Simulation summary

RbCaRhH₆ (#160) by hybrid DFT (HSE06) -> calculated smallest direct band-gap energy Eg,dir 4.47 eV
Ge₂Te₃I₄ (#166) by hybrid DFT (HSE06) -> calculated smallest direct band-gap energy Eg,dir 1.30 eV
TlAg₃Se₂ (#12) by hybrid DFT (HSE06) -> calculated smallest direct band-gap energy Eg,dir 1.11 eV
MgTlSb (#62) by hybrid DFT (HSE06) -> calculated smallest direct band-gap energy Eg,dir 0.93 eV
NaSbO2 (C2/c) by hybrid DFT (HSE06) -> calculated smallest direct band-gap energy Eg,dir 2.38 eV
Na₂S (#160) by hybrid DFT (HSE06) -> calculated smallest direct band-gap energy Eg,dir 3.31 eV
K₄SCl₂ (#166) by hybrid DFT (HSE06) -> calculated smallest direct band-gap energy Eg,dir 3.75 eV
GeS (#36) by hybrid DFT (HSE06) -> calculated smallest direct band-gap energy Eg,dir 1.11 eV [measured: GeS (Pnma): smallest direct gap 1.6 eV (single crystal, room-temperature absorption)]
BaIn₂Te₄ (#82) by hybrid DFT (HSE06) -> calculated smallest direct band-gap energy Eg,dir 2.05 eV
CaLaO(BO₃) (#146) by hybrid DFT (HSE06) -> calculated smallest direct band-gap energy Eg,dir 5.61 eV
Li₂Sr₂H₅Cl (#99) by DFT (r2SCAN) -> calculated smallest direct band-gap energy Eg,dir 3.45 eV
α-AlO(OH) by hybrid DFT (HSE06) -> calculated smallest direct band-gap energy Eg,dir 7.68 eV